Computed values

r2SCAN run on K2SnH6 in P-3m1 finished: lattice constant a = 5.692 Å, lattice constant c = 4.592 Å, density = 2.615 g/cm³, mean distance to the nearest neighbour = 2.089 Å
AM05 run on tetragonal In3BN2P2 in No. 115 finished: density of states within about 0.2 eV of the Fermi level = 0.118 states/eV per atom
r2SCAN run on trigonal Ta3C2 in No. 164 finished: resistivity times mean free path, ρλ (along c) = 14.25 10⁻¹⁶ Ω m²
PET-OMat-S (machine-learned potential) run on orthorhombic YSc2In2N5 in No. 44 finished: shear modulus (Hill average) = 99.74 GPa, Young's modulus (Hill average) = 249.6 GPa, Poisson's ratio (Hill average) = 0.251, longitudinal speed of sound in a polycrystal = 6.945 km/s, transverse speed of sound in a polycrystal = 4.004 km/s, elastic Debye temperature = 566.2 K
r2SCAN run on tetragonal Cu2CdPbS4 in No. 121, with the lattice vectors of Cu2CdGeS4 (remark: without LO-TO splitting) finished: top optical phonon = 357 cm⁻¹
PBEsol run on rhombohedral K4CdAs2 in No. 166, pressure: 6 GPa finished: volume = 29.7 Å³ per atom [lab value: K4CdAs2 (R-3m) at ambient pressure: volume 38.42 Å³/atom (diffraction)]
r2SCAN run on monoclinic CuAlSTe in No. 9 finished: volume = 22.5 Å³ per atom
vdW-DF3-opt1 run on Ru4Zn2GaGe in P4/mmm finished: density of states within about 0.2 eV of the Fermi level = 1.087 states/eV per atom
PBEsol run on tetragonal ScCdAg2 in No. 99 finished: resistivity times mean free path, ρλ (mean over directions) = 11.70 10⁻¹⁶ Ω m², resistivity times mean free path, ρλ (in the basal plane) = 12.11 10⁻¹⁶ Ω m², resistivity times mean free path, ρλ (along c) = 10.95 10⁻¹⁶ Ω m², Poisson's ratio (Hill average) = 0.362
HSE06 run on hexagonal AuIrO2 in No. 194 finished: calculated band gap = 2.04 eV
PBEsol run on Zr3Nb3Ir2 in Pmm2, on the lattice of Ti3Nb3Ir2 finished: resistivity at 300 K = 26.7 μΩ cm
GLLB-SC run on tetragonal AgInTe2 in No. 121, ε_biax = -0.5% in the (110) plane finished: calculated smallest direct gap = 1.800 eV [lab value: unstrained AgInTe2 (I-42d): smallest direct gap 1.12 eV (300 K, absorption)]
PBEsol run on orthorhombic ordered Ta1.5Nb0.5CN in No. 25 finished: energy of formation = -0.80 eV per atom
r2SCAN+SOC run on full-Heusler Co2MnGa, uniaxial strain ε = +4.5% along [111] finished: density of states within about 0.2 eV of the Fermi level = 0.830 states/eV per atom, largest spin moment on one atom = 3.121 μB, largest orbital moment on one atom, in size = 0.021 μB [lab value: unstrained Co2MnGa (L21, Fm-3m): ordered moment 3 μB (for Mn)]
PET-OMat-S (machine-learned potential) run on orthorhombic TiWSi4 in No. 22 (remark: without LO-TO splitting) finished: top optical phonon = 444 cm⁻¹
HSE06 run on tetragonal SiGe13 in No. 119 finished: calculated band gap = 0.84 eV